1. chalcopyrite CuAlS<sub>2</sub>: r²SCAN compression modulus 88 GPa; vs measured: bulk modulus 99 GPa (300 K, X-ray diffraction under pressure)
2. La<sub>3</sub>NBr<sub>3</sub> (I4<sub>1</sub>32): r²SCAN+rVV10 ρ<sub>calc</sub> 6.03 g/cm³, E<sub>hull</sub> (compound itself excluded from the hull) 54 meV per atom, E<sub>coh</sub> per atom 5.01 eV/atom, electronic DOS g(E<sub>F</sub>) 0.34 per eV per atom
3. Ag<sub>3</sub>Hg<sub>2</sub>In (P-3m1): r²SCAN ρ<sub>calc</sub> 11.55 g/cm³, E<sub>hull</sub> (compound itself excluded from the hull) 54 meV per atom, E<sub>coh</sub> per atom 1.97 eV/atom, electronic DOS g(E<sub>F</sub>) 0.26 per eV per atom
4. Ti<sub>3</sub>Sn<sub>7</sub>O<sub>20</sub> (Cmmm): r²SCAN self-trapped electron level depth 0.93 eV, electron self-trapping energy 0.28 eV